r2SCAN+D3 gives RbFeMo2O8 (space group P-3m1, no. 164) (remark: D3 may have made this false; without LO-TO splitting) a highest Γ-point phonon frequency of 972 1/cm.

HSEsol gives CrCl2 (space group Pnnm, no. 58) an a of 6.009 Å, a b of 6.642 Å and a lattice parameter c of 3.428 Å. Experiment gives CrCl2 (Pnnm) a = 5.957, b = 6.621, c = 3.48 Å (diffraction, on the paper's own axes).

B3LYP predicts that ferroelectric Sn2P2S6 (remark: it relaxed far from the starting structure) has a computed E_gap of 3.9 eV.

PBEsol gives LiBaB9O15 (space group R-3c, no. 167) an a of 10.989 Å and a lattice parameter c of 17.182 Å. Measurements on LiBaB9O15 (R-3c) find a = 10.964, c = 17.033 Å (293 K, diffraction).